| Formula | Symmetry | System | Functional | Remark | Computed band gap [eV] | measured |
|---|---|---|---|---|---|---|
| orthorhombic PtSbSe(010) slab | Pmn2_1, orthorhombic | slab thickness = 5.2 Å | r2SCAN+SOC | - | 0.00 | - |
| Ca5Zn4Ge | - | (110) surface slab, approximately 10 Å thick, indexed in the ordered unit cell, with Li on the outermost Ca sites | rev-vdW-DF2 | - | 0.00 | - |
| orthorhombic Ta5Rh(010) slab | Cmmm, orthorhombic | slab thickness = 13.6 Å | MS-PBEl | - | 0.00 | - |
| trigonal Al4AsSb3 | P3m1, trigonal | - | EV93 | - | 0.62 | - |
| trigonal Ti3VC2P2(11-20) slab | P3m1, trigonal | slab thickness = 7.8 Å | MGGAC | - | 0.00 | - |
| monoclinic Ba4SiGeO8 | Pm, monoclinic | - | HSE06 | - | 5.79 | - |
| Zr4CoPd | P4/mcc | (101) surface, 6.2 Å film | LDA | - | 0.00 | - |
| monoclinic Hg2Zn3Se3Te2 | Cm, monoclinic | - | PBEsol | - | 0.00 | - |
| NiCu8 | I4/mmm | (001) surface, 3.6 Å film | HSE06 | - | 0.00 | - |
| BeZnS2 | Pmn21 | (010) surface, 14.5 Å film | HSE12s | - | 3.93 | - |
| clinopyroxene NaScGe2O6 | - | - | HSE06 | - | 5.65 | - |
| monoclinic Ta2ReS5Se | Cm, monoclinic | two-dimensional crystal, 1L | rMGGAC | - | 0.00 | - |
| tetragonal Zr2SiGeO8 | I-4m2, tetragonal | - | v2-sregTM | - | 4.85 | - |
| trigonal TaMo5(10-10) slab | P-3m1, trigonal | slab thickness = 15.5 Å | HSEsol+SOC | - | 0.00 | - |
| tetragonal Ta2Co(100) slab | I4/mcm, tetragonal | slab thickness = 6.1 Å | HSE06 | - | 0.00 | bulk Ta2Co (C16, I4/mcm): band gap 0 eV (a metal, no gap) |
| tetragonal Ni2B | I4/mcm, tetragonal | - | SCAN | - | 0.00 | band gap 0 eV (metallic, no gap) |
| tetragonal RuPt5(110) slab | P4/mmm, tetragonal | slab thickness = 7.7 Å | HSEsol | - | 0.00 | - |
| KLi2ScSb2 | C2/m | - | r²SCAN | - | 0.54 | - |
| monoclinic SrMn2F6(010) slab | C2/m, monoclinic | slab thickness = 8.1 Å | HSEsol | not the ground state | 4.45 | - |
| tetragonal CeSF | P4/nmm, tetragonal | - | HSE06 | doubtful: the run may have ended in a false, metastable or unconverged electronic or spin state | 0.00 | optical gap 2.3 eV (tetragonal, PbFCl type, diffuse reflectance) |
| tetragonal CdHgS2(110) slab | I-42d, tetragonal | slab thickness = 8.3 Å | HISS | - | 2.43 | - |
| tetragonal Nb5Pd4Au(110) slab | P4/mmm, tetragonal | slab thickness = 3.9 Å | r²SCAN | - | 0.00 | - |
| KCaBr3 | R-3 | (11-20) surface, 7.6 Å film | HSE12 | - | 5.82 | - |
| tetragonal SmSF(100) slab | P4/nmm, tetragonal | slab thickness = 3.9 Å | HISS | doubtful | 3.25 | bulk SmSF (P4/nmm): band gap 2.53 eV (optical absorption edge) |